{"compound": "SrPbWMoO₈", "space_group": "I4̄", "method": "HSE", "calculated bandgap [eV]": 4.46}
{"compound": "NaICl₂", "space_group": "C2/c", "system": "+2% biaxial (001) strain at constant perpendicular cell length", "method": "PBE0", "lowest Γ-point phonon frequency excluding acoustic modes (imaginary reported as negative) [cm^-1]": 29.35}
{"compound": "Sc₂InN₃", "space_group": "Immm", "system": "+1% strain applied along the [100] axis", "method": "MS0", "energy difference ΔE with respect to the unstrained lattice [meV per atom]": 1.092, "uniaxial tensile stress (negative in compression) [GPa]": 3.555}
{"compound": "Zr₂TaNb₅O₁₂", "space_group": "P1", "method": "r2SCAN+D3(BJ)-ATM", "harmonic mean of the directional hole effective masses [mₑ]": 2.646}
{"compound": "In2GaAlP4", "space_group": "P3m1", "system": "at 8 GPa", "method": "DD-r2SCANH", "calculated smallest valence-to-conduction band gap at the same k-point [eV]": 1.968}
{"compound": "Zn4SSe3", "space_group": "P-4m2", "method": "GGA-PBEsol", "bulk modulus B [GPa]": 69}
{"compound": "KHgSb", "space_group": "P6₃/mmc", "method": "revPBE0", "remark": "doubtful", "calculated bandgap [eV]": 0.23, "experiment": "band gap = 0.2 eV (roughly, an indirect gap, at 10 K, by angle-resolved photoemission, on a single crystal)"}
{"compound": "ZnTi5", "space_group": "P-6m2", "method": "r2SCAN+SOC", "density of states within about 0.2 eV of the Fermi energy [states/eV per atom]": 0.849}
{"compound": "MgYAlPb2", "space_group": "P3m1", "method": "r²SCAN", "heat of formation [eV atom⁻¹]": -0.28}
{"compound": "CaMgS2", "space_group": "Cmcm", "method": "PET-OMat-S (machine-learned potential)", "remark": "without LO-TO splitting", "highest-frequency Γ mode without LO–TO splitting [cm^-1]": 370}
{"compound": "TiSnS4", "space_group": "P3m1", "method": "rVV10", "V/N [Å³/atom]": 21.9}
{"compound": "Ta₂NbSi₆", "space_group": "C222", "method": "PET-OMat-S (machine-learned potential)", "bulk modulus B [GPa]": 178}
{"compound": "RuCu2", "space_group": "I4/mmm", "method": "MS0", "density of states within about 0.2 eV of the Fermi energy [states/eV per atom]": 0.746, "average v_F [10⁵ m/s]": 4.448}
{"compound": "ordered HfS₁.₂₅Te₀.₇₅", "space_group": "Pm", "method": "SCAN", "density of states within about 0.4 eV of the Fermi energy [states/eV per atom]": 0.126}
{"compound": "β-elemental tin", "system": "(110) biaxial strain, ε = +2%", "method": "r²SCAN", "a-axis length [Å]": 5.890, "lattice parameter c [Å]": 3.270, "density ρ [g/cm3]": 6.953, "mean NN distance [Å]": 3.057, "shortest center-to-vertex distance in the Sn coordination polyhedron [Å]": 3.057, "first-shell Sn bond distance (max.) [Å]": 3.270, "experiment": "unstrained Sn (A5, I41/amd): density = 7.3 g/cm³ (298 K); unstrained Sn (β, I41/amd): a = 5.83, c = 3.18 Å"}
{"compound": "CuCd2GaSe4", "space_group": "I-42m", "system": "on the lattice of CuHg2GaSe4", "method": "r²SCAN", "calculated bandgap [eV]": 0.50}
{"compound": "Mg₃Zn₃S₂Te₄", "space_group": "P3m1", "method": "MACE-MPA-0 (machine-learned potential)", "heat of formation [eV atom⁻¹]": -0.77}
{"compound": "Ti₂MoZn", "space_group": "Fm3̄m", "method": "LDA", "density of states within about 0.2 eV of the Fermi energy [states/eV per atom]": 1.008, "average v_F [10⁵ m/s]": 2.991}
{"compound": "SnGe₄C₇", "space_group": "P3m1", "method": "GGA-PBEsol", "heat of formation [eV atom⁻¹]": 0.74}
{"compound": "bismuth chromite", "space_group": "R3̄c", "method": "SCAN+rVV10", "remark": "not the ground state", "total magnetic moment per atom [μ_B/atom]": 0.60, "experiment": "BiCrO3 (C2/c): saturation moment per atom = 0.01 μB (in a saturating field, approximate weak net moment of antiferromagnet, below 120 K)"}
{"compound": "Cs₂LiAg₃F₆", "space_group": "C2", "method": "r²SCAN", "remark": "doubtful", "harmonic mean of the directional hole effective masses [mₑ]": 3.385}
{"compound": "ZrTiSi", "space_group": "P4/nmm", "method": "SCAN", "remark": "doubtful: it includes the strain energy of another functional's geometry", "energy relative to the P6̄2m phase [meV per atom]": 25.98}
{"compound": "Nb₃Ru", "space_group": "Fm3̄m", "method": "HSE", "V/N [Å³/atom]": 16.4}
{"compound": "Fe3Pb", "space_group": "P63/mmc", "method": "HSE", "remark": "without LO-TO splitting", "highest-frequency Γ mode without LO–TO splitting [cm^-1]": 250}
{"compound": "LiYOSe", "space_group": "R3m", "method": "r2SCAN+D3(BJ)", "V/N [Å³/atom]": 16.9}
{"compound": "Cd3PbSn2Se4Te2", "space_group": "C2", "method": "HSE", "calculated bandgap [eV]": 0.38}
{"compound": "NaNbO₂", "space_group": "R3m", "method": "GGA-PBEsol", "V/N [Å³/atom]": 10.9, "experiment": "NaNbO2 (P63/mmc): volume = 11.01 Å³/atom (diffraction)"}
{"compound": "TcPd₂PtO₆", "space_group": "Cmmm", "method": "GGA-PBEsol", "density of states within about 0.2 eV of the Fermi energy [states/eV per atom]": 0.590, "Voigt–Reuss–Hill shear modulus [GPa]": 35.42, "E_VRH [GPa]": 100.6, "Voigt-Reuss-Hill Poisson ratio ν_VRH": 0.420, "polycrystalline longitudinal elastic wave velocity v_l [km/s]": 5.348, "speed of sound (shear waves, polycrystal) [km/s]": 1.981}
{"compound": "Cu₃Ti", "space_group": "Fm3̄m", "method": "r²SCAN", "density of states within about 0.2 eV of the Fermi energy [states/eV per atom]": 0.698, "average v_F [10⁵ m/s]": 3.507, "direction-averaged ω_p [eV]": 4.401, "directionally averaged resistivity–mean free path product [10⁻¹⁶ Ω m²]": 10.15}
{"compound": "ordered K₀.₇₅Rb₀.₂₅I", "space_group": "Cmmm", "method": "r2SCAN+D4", "heat of formation [eV atom⁻¹]": -1.87}
{"compound": "HfNbSe4", "space_group": "P2/m", "method": "rVV10", "remark": "without LO-TO splitting", "highest-frequency Γ mode without LO–TO splitting [cm^-1]": 251}
{"compound": "TaMnFeSn", "space_group": "F4̄3m", "method": "HSE", "calculated bandgap [eV]": 1.34}